| Compound | Space group | Case | Theory | Remark | Result | measured |
|---|---|---|---|---|---|---|
| LuNbO4 | Cmmm | - | HSE06@PBE | - | theoretical minimum direct band gap 4.339 eV | - |
| In4Sn | C2/m | +1.5% biaxial strain in the (001) plane, other dimensions held | DFT-PBE | - | average nearest-neighbor distance 3.317 Å; shortest In nearest-neighbour distance 3.316 Å; distance from In to its farthest first-shell neighbor 3.654 Å | - |
| zirconium titanium tin sulfide ZrTiSn₂S₈ | - | two-dimensional crystal, both in-plane lattice constants changed by -1.5% | MACE-MPA-0 (machine-learned potential) | - | E(ε) − E(0) 4.928 meV atom⁻¹; mean in-plane stress (σ_xx + σ_yy)/2 (negative in compression) -1.392 N/m | - |
| orthorhombic zirconium hafnium silicide ZrHfSi₂ | Pmmm, no. 47 | - | DFT-PBEsol | - | average DOS within approximately ±0.2 eV of the Fermi level 0.444 states/eV per atom; mean magnitude of the group velocity on the Fermi surface 4.439 10⁵ m/s | - |
| TaC | P-6m2 | on the lattice of TaN | DFT (r2SCAN) | - | average DOS within approximately ±0.2 eV of the Fermi level 0.699 states/eV per atom; mean magnitude of the group velocity on the Fermi surface 4.272 10⁵ m/s | - |
| NiAs-type ScTe | P6₃/mmc, no. 194 | - | DFT (r2SCAN) | - | volume per atom 25.8 A^3/atom | - |
| monoclinic scandium tantalum oxide ScTaO₄ | P2₁/c, no. 14 | - | DFT (r2SCAN) | - | formation energy per atom -3.48 eV atom⁻¹ | - |
| hexagonal CHf₂Mo₂N₃ | P6̄m2, no. 187 | uniaxially strained by +3% along [112̄0], zero transverse strain | DFT-PBEsol | - | average nearest-neighbor distance 2.236 Å; shortest Hf nearest-neighbour distance 2.246 Å; distance from Hf to its farthest first-shell neighbor 2.272 Å | - |
| YScGa2N4 | R-3m | - | WC | - | direction-averaged hole mass m_h (harmonic mean) 0.672 m0 | - |
| ferroelectric orthorhombic HfO₂ | - | uniaxially strained by +2.4% along [100], zero transverse strain | DFT-PBEsol | - | average nearest-neighbor distance 2.062 Å; shortest O nearest-neighbour distance 2.034 Å; distance from O to its farthest first-shell neighbor 2.300 Å | - |
| NbOCl3 | P42/mnm | at 3 GPa | DFT (LDA) | - | direction-averaged hole mass m_h (harmonic mean) 1.081 m0 | - |
| hexagonal titanium chromium aluminum carbide TiCrAlC | P6₃mc, no. 186 | - | DFT-PBE | - | average DOS within approximately ±0.4 eV of the Fermi level 0.547 states/eV per atom | - |
| CuSiP2 | I-42d | -1.2% biaxial strain in the (001) plane | DFT-PBE | - | lattice strain perpendicular to the (001) planes 1.472 % | - |
| monoclinic C₂Ge₂Si₃Sn | Pm, no. 6 | [001], [010] shear strain component = +1.2% | DFT (r2SCAN) | - | average nearest-neighbor distance 2.083 Å; shortest Ge nearest-neighbour distance 2.374 Å | - |
| Cd2Zn2S3Se | P3m1 | - | DFT-PBE | doubtful | ε(0) 10.3 | - |
| monoclinic GeO₇Sc₂Si | Cm, no. 8 | -1.6% (001) biaxial strain | r²SCAN+rVV10 | - | E(ε) − E(0) 3.764 meV atom⁻¹; direction-averaged in-plane stress σ_ip (positive for tension) -3.161 GPa | - |
| monoclinic CrGe₂O₂₀Sn₇ | C2/m, no. 12 | - | DFT (r2SCAN) | - | maximum spin magnetic moment on a single atom 2.100 Bohr magnetons | - |
| tetragonal barium scandium zirconium oxide BaSc₂ZrO₆ | P4/mmm, no. 123 | - | DFT-PBEsol | doubtful | direction-averaged hole mass m_h (harmonic mean) 0.935 m0 | - |
| monoclinic Ge₆Si₅Sn | C2, no. 5 | ε_biax = +2% in the (010) plane, all other strains zero | DFT-PBEsol | doubtful: the gap is so narrow that the bands may be inverted | direction-averaged hole mass m_h (harmonic mean) 0.087 m0 | - |
| rhombohedral Bi₂InS₆Sb | R3m, no. 160 | - | PBE+D3(BJ) | - | electron band mass 0.23 m0 | - |
| orthorhombic hafnium vanadium oxide HfVO₄ | Cmmm, no. 65 | under 4 GPa pressure | DFT-PBEsol | - | distance from Hf to its farthest first-shell neighbor 2.066 Å; volume change -1.659 % | - |
| monoclinic silver sulfide AgS | C2/c, no. 15 | - | PW91 | - | formation energy per atom -0.01 eV atom⁻¹ | - |
| rhombohedral GeSi | R3̄m, no. 166 | [112̄0] axis strained uniaxially by +2% | DFT-PBE | - | theoretical minimum direct band gap 0.187 eV | - |
| SnGe2Se3 | Cm | - | PET-OMAD-S (machine-learned potential) | - | volume per atom 23.4 A^3/atom | - |
| Cu2ScAlO4 | C2/m | - | DFT-PBEsol | - | volume per atom 11.3 A^3/atom | - |
| trigonal yttrium scandium nitride YSc₂N₃ | P3̄m1, no. 164 | - | WC | - | formation energy per atom -1.96 eV atom⁻¹ | - |
| rhombohedral titanium tungsten antimonide Ti₃W₃Sb₂ | R32, no. 155 | - | PET-MAD-S 1.6 (machine-learned potential) | - | lowest ω_opt(Γ) (< 0 if imaginary) 88.08 1/cm | - |
| Er2CuAl3 | R-3m | -1.6% uniaxial strain along [0001] | DFT (LDA) | - | volume per atom 17.8 A^3/atom | - |
| GeSi2O6 | C222 | -2% biaxial strain in the (100) plane | DFT-PBEsol | - | volume per atom 14.6 A^3/atom | - |
| tetragonal indium gallium antimonide InGa₃Sb₄ | P4̄m2, no. 115 | - | PET-OMat-S+D3(BJ) (machine-learned potential) | without LO-TO splitting | highest Γ-point phonon frequency 218 1/cm | - |
| trigonal GaIn₃Se₃Te | P3m1, no. 156 | -2.4% (0001) biaxial strain | PBE+D3(BJ) | doubtful: the gap is so narrow that the bands may be crossed or inverted | theoretical minimum direct band gap 0.069 eV | - |
| cubic perovskite CoO₃Sr | - | -2% (001) biaxial strain | DFT-PBEsol | - | net magnetic moment μ 0.51 μB/atom | CoO3Sr (Pm-3m): net moment = 0.5 μB/atom (on a bulk sample) |